Computed values

vdW-DF2 run on Cr3Si-type V3Pt finished: DOS within ~0.4 eV of EF = 1.290 states/eV per atom
r²SCAN run on Ca6Ta6W2N15Cl (space group R3m) finished: DOS within ~0.4 eV of EF = 0.374 states/eV per atom
PBEsol run on MgHf4S8 (space group C2/m), bromine replacing sulfur (site 2 of 3), substitution level 1/16 finished: DOS within ~0.4 eV of EF = 0.337 states/eV per atom
r²SCAN run on Zr4C2N (space group Cmmm) finished: DOS within ~0.4 eV of EF = 0.313 states/eV per atom, mixing energy relative to Zr4N3 and Zr4C3 in the Cmmm structure = -14.51 meV/atom
HISS run on Si6C (space group R3m), neutral carbon antisite on the silicon site (site 5 of 12), supercell size: 42 atoms finished: DOS within ~0.4 eV of EF = 0.012 states/eV per atom
HISS run on CaAl2Si2 (space group P6_3/mmc), arsenic replacing silicon, substitution level 1/12 finished: DOS within ~0.4 eV of EF = 0.111 states/eV per atom
HSEsol run on La2AuSb4 (space group P-4m2) finished: DOS within ~0.4 eV of EF = 0.336 states/eV per atom
TPSS run on BaMg2AgGe (space group I4mm), neutral germanium antisite on the silver site, supercell size: 25 atoms finished: DOS within ~0.4 eV of EF = 0.389 states/eV per atom
HISS run on HfB2 (space group P-3m1), Er substituting for Hf, 1 in 18 finished: DOS within ~0.4 eV of EF = 0.099 states/eV per atom, spin polarisation of the electronic states near the Fermi level = -43.15 %, total magnetization of the cell = 2.54 μ_B, largest atomic spin magnetic moment = 2.678 μ_B
r²SCAN run on BaVNiP2 (space group I-4m2) finished: DOS within ~0.4 eV of EF = 0.428 states/eV per atom, spin polarisation of the electronic states near the Fermi level = 43.30 %, largest atomic spin magnetic moment = 1.345 μ_B
PBEsol run on Ti3Pd4Ag (space group Pmma), gold replacing palladium (site 2 of 2), substitution level 1/16 finished: DOS within ~0.4 eV of EF = 0.884 states/eV per atom, spin polarisation of the electronic states near the Fermi level = 4.20 %, total magnetization of the cell = 2.841 μ_B, largest atomic spin magnetic moment = 0.326 μ_B
MS1 run on CeSn3S8 (space group Pm-3m) finished: DOS within ~0.4 eV of EF = 0.768 states/eV per atom
HSE06 run on Pd5Sn (space group Cmme) finished: DOS within ~0.4 eV of EF = 0.451 states/eV per atom
WC run on W5Ta2Mo2 (space group Immm) finished: DOS within ~0.4 eV of EF = 0.406 states/eV per atom
HSE06 run on Sr2Ca3LaTe6 (space group C2/m), neutral lanthanum antisite on the strontium site, supercell size: 36 atoms finished: DOS within ~0.4 eV of EF = 0.252 states/eV per atom
vdW-DF-cx run on lanthanum vanadite (space group Pnma) (remark: not the ground state) finished: DOS within ~0.4 eV of EF = 0.489 states/eV per atom, spin polarisation of the electronic states near the Fermi level = 86.95 %, largest atomic spin magnetic moment = 1.673 μ_B; vs observed: ordered moment 1.3 μB (distorted perovskite, for V, neutron scattering)
r²SCAN run on PtBiSb (space group P2_13), neutral bismuth antisite on the platinum site, supercell size: 24 atoms finished: DOS within ~0.4 eV of EF = 0.370 states/eV per atom
PBEsol run on TiNi6Ge (space group P4/mmm), Co substituting for Ni (next to 8 Ni and 4 Ti), 1 in 24 finished: DOS within ~0.4 eV of EF = 0.683 states/eV per atom
r²SCAN run on RhPd3Ge4 (space group Pm), neutral Pd interstitial, 32-atom cell finished: DOS within ~0.4 eV of EF = 0.260 states/eV per atom
BEEF-vdW run on Zr4InGeN2 (space group P-6m2) finished: DOS within ~0.4 eV of EF = 0.456 states/eV per atom
PBEsol run on La5Si3O (space group P6_3/mcm), boron replacing oxygen, substitution level 1/4 finished: DOS within ~0.4 eV of EF = 0.779 states/eV per atom
HSE06 run on Sc4Ru3In (space group P4/mmm), titanium replacing scandium, substitution level 1/16 finished: DOS within ~0.4 eV of EF = 0.399 states/eV per atom
r²SCAN run on RhPd6Ni (space group P4/mmm), cobalt replacing rhodium, substitution level 1/4 finished: DOS within ~0.4 eV of EF = 1.081 states/eV per atom, spin polarisation of the electronic states near the Fermi level = -49.58 %, total magnetization of the cell = 18.92 μ_B, largest atomic spin magnetic moment = 2.381 μ_B
r²SCAN run on Cs2TaBrI5 (space group I4mm), selenium replacing bromine, substitution level 1/4 finished: DOS within ~0.4 eV of EF = 0.653 states/eV per atom
LDA run on Sr2AgGa3Ge4 (space group P-4m2), neutral missing gallium atom (5-fold site), supercell size: 30 atoms finished: DOS within ~0.4 eV of EF = 0.363 states/eV per atom
r²SCAN run on CaFe4Al8 (space group I4/mmm), neutral missing iron atom, supercell size: 26 atoms finished: DOS within ~0.4 eV of EF = 0.469 states/eV per atom, spin polarisation of the electronic states near the Fermi level = -33.58 %, total magnetization of the cell = 13.88 μ_B, largest atomic spin magnetic moment = 2.299 μ_B
SOGGA11 run on ZrAuCu (space group P-6m2) finished: DOS within ~0.4 eV of EF = 0.627 states/eV per atom
PBEsol run on Ca2Ga2Al5 (space group P4/mmm), neutral Al vacancy (12-fold site), 36-atom cell finished: DOS within ~0.4 eV of EF = 0.349 states/eV per atom
r²SCAN+D3(BJ)-ATM run on D019 WIr3, zinc replacing iridium, substitution level 1/18 finished: DOS within ~0.4 eV of EF = 0.544 states/eV per atom
BEEF-vdW run on Pd3S (space group Cmcm) finished: DOS within ~0.4 eV of EF = 0.550 states/eV per atom
HSE12s run on PbGe2Se3 (space group Cmcm) finished: DOS within ~0.4 eV of EF = 0.061 states/eV per atom
r²SCAN+rVV10 run on Sr2Rh4AgSn3 (space group P-4m2) finished: DOS within ~0.4 eV of EF = 0.422 states/eV per atom